AlGa₂P₂Sb [Cm], cell parameters taken from Ga₂AlAs₂Sb
functional: GGA-PBE
mean distance to the closest neighbouring atom: 2.496 Å
mean distance d_avg of the 4 nearest atoms from the P site: 2.483 Å

ZrCo₂BaO₆ [P4/mmm]
functional: SevenNet-0 (machine-learned potential)
remark: without LO-TO splitting
maximum zone-center phonon frequency (no LO-TO splitting): 640 cm^-1

Cu₅AgEu [Pnma]
functional: PBE+U
maximum atom-resolved spin moment: 6.700 Bohr magnetons

InGa2BP4 [P3m1]
functional: GGA-PBE
V/N: 20 Å^3/atom

Zr₃GeO₈ [Pmm2]
functional: MACE-MPA-0 (machine-learned potential)
V/N: 12 Å^3/atom
lab value: Zr3GeO8 (I-42m): volume = 10.91 Å³/atom (diffraction)

Ti₃HfSe₆S₂, two-dimensional structure
functional: GGA-PBEsol
mean distance to the closest neighbouring atom: 2.500 Å
thickness t measured between outermost atomic centres: 3.181 Å
a-axis length: 7.009 Å
cell parameter along the b axis: 12.14 Å
mean distance d_avg of the 6 nearest atoms from the Ti site: 2.519 Å

ferroelectric LiNbO3 [R3c], -0.8% uniaxial strain along [0001]
functional: GGA-PBEsol
calculated E_gap: 3.5 eV
lab value: unstrained LiNbO3 (R3c): optical gap = 3.81 eV (powder, direct allowed Tauc fit, UV-Visible Tauc plot)

Sn₃CuZr₅ [P6₃/mcm]
functional: LAK
density of electronic states g(E) within roughly 0.4 eV on either side of the Fermi level: 0.741 states/eV per atom

CsCl-type MgLa
functional: MACE-MPA-0 (machine-learned potential)
V/N: 31 Å^3/atom
lab value: volume = 31.05 Å³/atom (diffraction)

HfTi2VN4 [P2/m], on the lattice of HfTi2NbN4
functional: LDA
calculated E_gap: 0.0 eV

SnZrS₂Se₂ [P2/m], (100) in-plane biaxial strain of +3%, no out-of-plane cell relaxation
functional: PBE+D3(BJ)
E_strain: 15.05 meV per atom
direction-averaged in-plane stress σip (positive for tension): 3.442 GPa

NiSi2 [Fm-3m], +2.4% biaxial strain in the (001) plane
functional: GGA-PBE
remark: without LO-TO splitting
maximum zone-center phonon frequency (no LO-TO splitting): 346 cm^-1

NbTaTiC₃ [I4mm]
functional: LDA
density of electronic states g(E) within roughly 0.2 eV on either side of the Fermi level: 0.323 states/eV per atom

α-SnO, initial structure: Cmce, variant 2
functional: r²SCAN+rVV10
mass per unit volume: 6.518 g/cm3
mean distance to the closest neighbouring atom: 2.222 Å
a-axis length: 3.799 Å
unit cell dimension c: 4.754 Å
minimum nearest-neighbour distance for Sn: 2.222 Å
lab value: density = 6.45 g/cm³ (tP4), a = 3.77 Å (tetragonal)

NbAlAs₂Cl₂, two-dimensional structure
functional: GGA-PBEsol
mean distance to the closest neighbouring atom: 2.418 Å
thickness t measured between outermost atomic centres: 3.427 Å
a-axis length: 3.164 Å
cell parameter along the b axis: 7.151 Å
average distance from the Cl site to its first coordination shell: 2.549 Å

GaInAsSb [Pmm2], +2.4% (100) biaxial strain
functional: GGA-PBEsol
first-shell In bond distance (max.): 2.801 Å
perpendicular strain ε⊥ along the (100) normal: -1.563 %

WSi₂C₃ [P3m1]
functional: GGA-PBE
density of electronic states g(E) within roughly 0.4 eV on either side of the Fermi level: 0.273 states/eV per atom

Ta₂TiCN₂ [P6̄m2], cell parameters taken from TiW₂CN₂
functional: GGA-PBEsol
remark: doubtful
magnetic moment: 0.1 μB per atom

RuTe₂ [Pa3̄]
functional: GGA-PBE
V/N: 23 Å^3/atom
lab value: volume = 21.75 Å³/atom (diffraction)

AuIn₂Sb₃ [P3̄m1]
functional: MACE-MPA-0 (machine-learned potential)
G_Hill: 11.26 GPa
E_VRH: 31.09 GPa
elastic stiffness constant C11: 55.93 GPa
elastic stiffness constant C12: 36.63 GPa
elastic stiffness constant C13: 37.14 GPa
elastic stiffness constant C33: 55.19 GPa

RuNbO₄ [Cmmm], (010) in-plane biaxial strain of +1%, no out-of-plane cell relaxation
functional: r²SCAN
mean distance to the closest neighbouring atom: 2.015 Å
minimum first-shell distance around O: 2.003 Å
first-shell O bond distance (max.): 2.038 Å

GeSb₂SeTe₃, two-dimensional structure
functional: rev-vdW-DF2
remark: doubtful
ionization potential: 4.8 eV

CoPtPd2Si4 [Pm], +2% uniaxial strain along [010]
functional: GGA-PBE
density of electronic states g(E) within roughly 0.2 eV on either side of the Fermi level: 0.255 states/eV per atom

NbVO₄ [Cmmm]
functional: GGA-PBEsol
magnetic moment: 0.3 μB per atom